According to GW (G0W0@PBE), cubic hafnium(IV) oxide has a theoretical lowest direct band-gap energy E_dir of 5.203 eV. Experiment gives HfO2 (phase not stated) a smallest direct gap of 5.9 eV.
At the MACE-MPA-0 (machine-learned potential) level, tetragonal VWO4 [P-42_1m] (remark: doubtful: it relaxed to a cell whose proportions differ from the given one's by over 8%) shows a shear modulus (VRH average) of 74.54 GPa, a VRH Young's modulus of 196.9 GPa, a C11 of 234.0 GPa, a C12 of 164.4 GPa, a C13 of 137.1 GPa and a C33 of 310.7 GPa.
According to MACE-MPA-0 (machine-learned potential), rhombohedral ordered Mg0.5Zn0.5SnO3 [R3] (-2.4% biaxial strain in the (0001) plane) has an elastic strain energy of 14.48 meV/atom and an average in-plane stress (σxx + σyy)/2 (tensile > 0) of -8.391 GPa.
According to SevenNet-0+D3(BJ) (machine-learned potential), Cu2InAlO4 [P2/m] (remark: without LO-TO splitting) has a highest phonon wavenumber at q = 0 (without LO–TO splitting) of 687 cm-1.
At the RPBE level, rock-salt indium monophosphide [Fm-3m] shows a density of states within about 0.2 eV of the Fermi energy of 0.563 states/eV per atom and a Fermi-surface average of vF of 6.917 10⁵ m/s.
According to MACE-MPA-0 (machine-learned potential), tetragonal ordered Ba0.5Ca0.5F2 [P4/mmm] (+1% biaxial strain in the (001) plane) has a cell volume per atom of 17.6 Å³ per atom.
According to GGA-PBEsol, hexagonal Zn2MgO3 [P6_3mc] has a theoretical lowest direct band-gap energy E_dir of 1.301 eV. As measured, Zn2MgO3 (alloy, P63mc) has a band gap of 3.99 eV (film, optical transmission).
At the PET-OMat-S (machine-learned potential) level, B4 magnesium monosulfide (+0.8% biaxial strain in the (0001) plane) shows an elastic strain energy of 0.767 meV/atom and an average in-plane stress (σxx + σyy)/2 (tensile > 0) of 0.696 GPa.
According to r²SCAN, monoclinic ordered PtPdGe0.5Si1.5 [Pm] has a d_min(Pt–first shell) of 2.418 Å and a longest Pt bond length in the first coordination shell of 2.986 Å.
According to HSE06@PBE, Ga2AlAs3 [I-4m2] (+2% uniaxial strain along [110]) has a theoretical electronic band gap of 1.20 eV.
According to WC, monoclinic ordered Hg0.2Zn0.8S0.6Se0.4 [Cm] (remark: doubtful: the gap is so narrow that the bands may be inverted) has a directionally averaged hole effective mass (harmonic mean) of 0.182 m_0.
According to GGA-PBE, ScVIr6B [F-43m] (on the lattice of ScNbIr6B) has a density of states within about 0.2 eV of the Fermi energy of 0.569 states/eV per atom, a spin polarization ratio near the Fermi energy of 33.10 % and a largest single-site spin moment (m_max) of 0.660 μB.